| formula | symmetry | case | expt. | theory | remark | result |
|---|---|---|---|---|---|---|
| NbSnS₂Se₂ | - | freestanding sheet | - | DFT-PBEsol | - | density of states within about 0.2 eV of the Fermi level 0.471 states/eV per atom |
| theta-Al₂O₃ | - | (001) plane strained biaxially by +1.6% | - | DFT-PBEsol | - | longest distance from O to its first shell of neighbours 2.026 Å; strain normal to the (001) plane -0.808 % |
| InAlPSb | Pmm2, No. 25 | -3% [001] uniaxial strain | - | GW (G0W0 from LDA) | - | theoretical band gap 0.6 eV |
| Fe₃Sn | P6₃/mmc, No. 194 | FM state | - | DFT-PBEsol | - | formation energy 0.0 eV per atom |
| BaTaO₃ | Pm-3m, No. 221 | (111) plane strained biaxially by -1.5% | - | DFT-PBEsol | doubtful | density of states within about 0.2 eV of the Fermi level 0.235 states/eV per atom |
| TaCo2 | Fd-3m | -1% biaxial strain in the (111) plane | unstrained TaCo2 (Fd-3m): volume 12.59 Å³/atom (diffraction) | EAM (force field) | - | volume 13 Å³ per atom |
| CdZnCl4 | - | sheet | - | DFT-PBEsol | doubtful | hole mass (harmonic mean over directions) 1.154 m_e |
| NaSb₂NbO₆ | P4mm, No. 99 | at 4 gigapascals | - | HSE06@PBE | - | theoretical smallest direct gap 2.262 eV |
| Zr₃WMo₂N₆ | P3m1, No. 156 | - | - | PET-MAD-S 1.6 (machine-learned potential) | - | bulk modulus 269 GPa |
| ZrPtS₄ | - | freestanding sheet, uniaxial strain of -2% in the sheet plane, transverse to the shortest primitive vector | - | DFT (LDA) | - | ionization potential 5.9 eV |
| HfMoN | Pmn21 | - | - | DFT (LDA) | - | theoretical band gap 0.0 eV |
| ordered Hf₀.₅Zr₀.₅N | P-6m2, No. 187 | - | - | optB86b-vdW | - | volume 12 Å³ per atom |
| cubic V₄GaS₈ | - | - | - | SCAN | doubtful: it includes the strain energy of another functional's geometry | formation energy -1.1 eV per atom |
| BaSrTi₂O₆ | P4/mmm, No. 123 | -1.5% [001] uniaxial strain | - | PET-OMAD-S (machine-learned potential) | - | lowest optical phonon at the zone centre (negative if imaginary) -148.4 cm⁻¹ |
| ordered Rb₀.₄K₀.₆Cl | C2/m, No. 12 | (001) plane strained biaxially by -2% | - | PBE0@PBE | - | theoretical band gap 7.3 eV |
| ordered In₀.₅Al₀.₅N | P3m1, No. 156 | at 15 gigapascals | - | DFT-PBEsol | doubtful | static dielectric constant 10 |